Simulation summary

Formula & Space group & System & Method & Remark & Calculated band gap [eV] & experiment \\
\hline
Na$_4$CdAs$_2$ & R$\bar{3}$m, rhombohedral & - & HSE06 & - & 1.0 & - \\
LaLuO$_3$ & Pm$\bar{3}$m, cubic & - & PBEsol & - & 1.4 & LaLuO3 (Pnma): optical gap = 5.6 eV (at an unstated temperature, on a single crystal) \\
SrPtGe3 & I4mm & -1.5% biaxial strain in the (001) plane & rSCAN & - & 0.0 & unstrained SrPtGe3 (BaNiSn3 type, I4mm): band gap = 0 eV (a metal, no gap) \\
Hf3InN & Pm-3m & on the lattice of Ti3InN & LDA & - & 0.0 & - \\
MgSO & Imm2, orthorhombic & - & r²SCAN+D3(BJ)-ATM & - & 1.1 & - \\
ordered GeSe$_{0.25}$Te$_{0.75}$ & Pm, monoclinic & - & HSE06 & - & 0.6 & - \\
NbWS$_2$Se$_2$ & P$\bar{3}$m1, trigonal & - & GFN1-xTB (tight binding) & doubtful: it relaxed to a cell whose proportions differ from the given one's by over 8% & 0.0 & - \\
CH$_4$N$_2$Se & Pmc2$_1$, orthorhombic & +1.8% shear strain between [100] and [001] & r²SCAN & - & 3.3 & - \\
Hf$_4$FeCu$_3$ & P4/mmm, tetragonal & - & r²SCAN & - & 0.0 & - \\
AgCN & R3m, rhombohedral & - & evGW0@r²SCAN & - & 6.1 & - \\
Ga$_6$AlN$_6$Sb & R3m, rhombohedral & - & r²SCAN & - & 0.0 & - \\
Sr$_4$MgZn$_3$Ge$_4$ & Imm2, orthorhombic & - & HSE06 & - & 0.0 & - \\
SrNiPdSi & P$\bar{6}$m2, hexagonal & - & PBEsol & - & 0.0 & - \\
LaYCo$_2$CSi$_2$ & Cm, monoclinic & - & HSE06 & - & 0.0 & - \\
Cu2TlAlSe4 & Ama2 & - & LDA & - & 0.0 & - \\
Rb2AgLaCl6 & Fm-3m & - & WC & - & 3.3 & - \\
1T-TiS$_2$ & P$\bar{3}$m1, trigonal & +2% uniaxial strain along [0001] & HSE06+D3(BJ) & - & 0.6 & unstrained TiS2 (C6, P-3m1): optical gap = 0.7 eV (298 K, Ti1+xS2, x near 0) \\
Sr$_4$RhAg$_3$ & R$\bar{3}$m, rhombohedral & - & r²SCAN+rVV10 & - & 0.0 & - \\
Pb$_5$Mg$_2$Se$_2$Te$_5$ & R3m, rhombohedral & - & HSE06 & - & 0.9 & - \\
ordered PbGe$_{0.8}$Sn$_{0.2}$ & Imm2, orthorhombic & - & LDA & - & 0.0 & - \\
MgC2 & P42/mnm & +1.5% biaxial strain in the (110) plane, other dimensions held & evGW@r²SCAN & - & 5.4 & - \\
Ba$_2$InO$_3$Br & P4/nmm, tetragonal & - & DD-RSH-CAM & - & 4.2 & - \\
La$_2$Sc$_4$As$_2$S & Cm, monoclinic & - & HSE06 & - & 0.0 & - \\
orthorhombic Bi$_2$Se$_3$ & - & +1.5% biaxial strain in the (001) plane, other dimensions held & GW (G₀W₀@r²SCAN) & doubtful: the step to a band edge, which was taken from another method's bands, may not hold here & 1.5 & unstrained Bi2Se3 (rhombohedral, R-3m): band gap = 0.3 eV (single crystal) \\
SO2 & Aea2 & +2% uniaxial strain along [010], other dimensions held & rev-vdW-DF2 & - & 2.6 & - \\
Sr$_2$Ca$_2$MgCdP$_4$ & Cm, monoclinic & +2% uniaxial strain along [100], other dimensions held & HSE06 & - & 1.9 & - \\
Rb$_5$CuBiP & R3m, rhombohedral & - & HSE06 & - & 0.9 & - \\
TiMo$_2$S$_8$ & P$\bar{3}$m1, trigonal & at 2 GPa & B1WC & - & 0.7 & - \\
MnCoC2 & Pm & - & PBEsol & - & 0.0 & - \\
rock-salt ZnO & - & -1.5% uniaxial strain along [111], other dimensions held & HSE06 & - & 2.8 & unstrained ZnO (P63mc): band gap = 3.35 eV (300 K) \\
MnSe2 & Cmmm & - & HSE06 & - & 0.0 & - \\
CaNiSi$_2$ & P6$_3$/mmc, hexagonal & +1% uniaxial strain along [0001] & rev-vdW-DF2 & - & 0.0 & - \\